Calculated properties

Task: estimate the r2SCAN meta-GGA result for cubic NiO (space group Fm-3m, #225).
Answer: volume 9.0 Å³/atom
In experiments on it, the volume is 9.11 Å³/atom (diffraction).

Task: estimate the r2SCAN meta-GGA result for hexagonal NiSn (space group P6/mmm, #191).
Answer: formation energy -0.17 eV/atom
In experiments on NiSn (phase not stated), the formation enthalpy is -62.7 kJ/mol (298 K).

Task: estimate the r2SCAN meta-GGA result for orthorhombic BiSbTe3 (space group Pnma, #62).
Answer: volume 36.4 Å³/atom

Task: estimate the r2SCAN meta-GGA result for orthorhombic Sc2W3O12.
Answer: formation energy -2.79 eV/atom
Experimentally, it has a formation enthalpy of -4657 kJ/mol.

Q: What does DD-r²SCANH with spin-orbit coupling give for RuAl3 (space group P42/mnm)?
A: The excess of the least direct gap over the band gap by DD-r2SCANH is 0.72 eV.

Task: estimate the r2SCAN meta-GGA result for orthorhombic Fe2Ni (space group Cmcm, #63).
Answer: shear modulus 67 GPa and Young's modulus 179 GPa

Q: What does r2SCAN meta-GGA give for tetragonal In2TeS4 (space group I4/m, #87)?
A: The bulk modulus is 21 GPa.

Task: estimate the r2SCAN meta-GGA result for hexagonal Ti4In3 (space group P63/m, #176).
Answer: bulk modulus 94 GPa

Q: What does r2SCAN meta-GGA give for tetragonal La2Rh2Sn (space group P4/mbm, #127)?
A: The resistivity times mean free path is 18.7 10⁻¹⁶ Ω m², the resistivity times mean free path, along the best axis is 15.7 10⁻¹⁶ Ω m², the resistivity times mean free path, along the worst axis is 20.6 10⁻¹⁶ Ω m² and the spin polarisation of the current, negative for the minority spin is 0.00 %.

Q: What does an independent-particle absorption spectrum (r²SCAN+rVV10, shifted to HSE06's gap) give for tetragonal RbInTe2 (space group I4/mcm, #140)?
A: The long-wave birefringence by independent particles is 0.271, the spread of the onset of absorption between polarisations is 0.13 eV, the long-wave refractive index by independent particles is 2.56, the electronic permittivity by independent particles is 6.57, the limiting solar efficiency of a film 50 nm thick is 4.2 % and the computed height of the onset of absorption above the band gap is 0.77 eV.

Q: What does r²SCAN+rVV10 with the gap of G₀W₀@r²SCAN, with independent particles give for tetragonal AgHg2AlTe4 (space group I-42m, #121) (gap: G0W0, wavelength: 248, period: 100, width: 30, height: 150)?
A: The film's refractive index n at 248 nm is 2.61 and the film's extinction coefficient k at 248 nm is 1.73.

Task: estimate the optB86b-vdW result for rhombohedral AgSbTe2 (space group R-3m, #166).
Answer: computed band gap 0.00 eV
Experimentally, AgSbTe2 (alloy, Fm-3m) has an optical gap of 0.38 eV (295 K, infrared diffuse reflectance onset).

Task: estimate the r2SCAN meta-GGA result for hexagonal ZrNi2Zn3 (space group P6/mmm, #191).
Answer: formation energy -0.36 eV/atom

Q: What does r2SCAN meta-GGA give for hexagonal Ta2MnFe3 (space group P63/mmc, #194)?
A: The formation energy is -0.08 eV/atom.

Q: What does r²SCAN, with independent particles give for cubic PtCdBi (space group F-43m, #216) (gap: HSE06, wavelength: 193, period: 100, width: 30, height: 150)?
A: The film's refractive index n at 193 nm is 1.06 and the film's extinction coefficient k at 193 nm is 2.02.

Task: estimate the Boltzmann equation in r²SCAN result for trirutile MgTa2O6.
Answer: share of the lattice thermal conductivity that is tunnelling between modes at 300 K by the Boltzmann equation in r2SCAN 8.10 %, ratio of the best direction's lattice thermal conductivity to the worst's at 300 K by the Boltzmann equation in r2SCAN 1.13, lattice thermal conductivity in its worst direction at 300 K by the Boltzmann equation in r2SCAN 6.26 W/(m K), mean width of the phonons, as a share of their frequency, at 300 K by the Boltzmann equation in r2SCAN 3.10 % and mean lattice thermal conductivity in r2SCAN at 300 K 6.78 W/(m K)

Q: What does r2SCAN meta-GGA give for the (201) face of monoclinic RuIr2Te6 (space group C2/m, #12)?
A: The work function is 4.94 eV.

Q: What does Boltzmann equation in the hybrid HSE06 give for monoclinic Cu2MoO5 (space group C2/m, #12) (temperature: 300)?
A: The mean width of the phonons, as a share of their frequency, at 300 K by the Boltzmann equation in HSE06 is 6.30 % and the share of the lattice thermal conductivity that is tunnelling between modes at 300 K by the Boltzmann equation in HSE06 is 29.00 %.

Task: estimate the vdW-DF-cx result for 2H-WTe2 (space group P63/mmc, #194).
Answer: computed band gap 0.74 eV
Experiment gives WTe2 (Pmn21) a band gap of 0.07 eV (nanostructure, 1 layer, micro-focus laser ARPES at 30-40 K).

Q: What does r²SCAN+U give for juangodoyite Na2Cu(CO3)2 (remark: the magnetic order is undecided)?
A: The magnetic moment is 0.09 μB/atom.

Task: estimate the r²SCAN+rVV10 result for Hf4AlSi (space group I422).
Answer: shear modulus 89 GPa and Young's modulus 218 GPa

Task: estimate the r2SCAN meta-GGA result for AuInSe2 (space group I-42m).
Answer: bulk modulus 23 GPa

Q: What does r2SCAN meta-GGA give for orthorhombic Ag5Au3 (space group Cmmm, #65)?
A: The shear modulus is 29 GPa and the Young's modulus is 80 GPa.

Q: What does r²SCAN+rVV10 give for monoclinic K5Bi2Sb2 (space group C2/m, #12)?
A: The magnetic moment is 0.00 μB/atom.

Task: estimate the HSE06 hybrid DFT result for tetragonal In2Se2S (space group I41md, #109).
Answer: computed least direct gap 2.35 eV and computed band gap with spin-orbit coupling 2.28 eV

Task: estimate the r2SCAN meta-GGA result for tetragonal MgFeGe (space group P4/nmm, #129).
Answer: bulk modulus 87 GPa

Q: What does G₀W₀@r²SCAN give for orthorhombic Bi2Ge2S5 (space group Pnma, #62)?
A: The electrons' onset of fast impact ionisation by G0W0 is 4.4 eV, the holes' onset of fast impact ionisation by G0W0 is 3.9 eV, the lifetime of electrons 15 eV above the conduction bottom by G0W0 is 0.48 fs and the computed band gap by G0W0, as the ionisation rates use it is 1.70 eV.

Task: estimate the r2SCAN meta-GGA result for the (113) face of orthorhombic FeCoB (space group Fmmm, #69).
Answer: work function 4.73 eV

Task: estimate the PBE0 result for cubic ordered Ba0.25Sr0.75O (space group Pm-3m, #221).
Answer: magnetic moment 0.00 μB/atom

Q: What does r²SCAN, for one domain at 0 K give for rhombohedral ScSbO3 (space group R3m, #160)?
A: The size of the longitudinal piezoelectric coefficient d along c is 4.5 pC/N.

Task: estimate the r²SCAN+U result for MnGeO3 (space group C2/c).
Answer: bulk modulus 116 GPa

Task: estimate the r2SCAN meta-GGA result for AlB2-type TaB2.
Answer: share of sunlight that a flat surface absorbs 22 %, transmittance of daylight through a film 10 nm thick 22 %, plasmonic quality −ε1/ε2 at 250 nm 0.00, reflectance at 250 nm 37 % and contrast of the reflectance between polarisations at 250 nm 4 points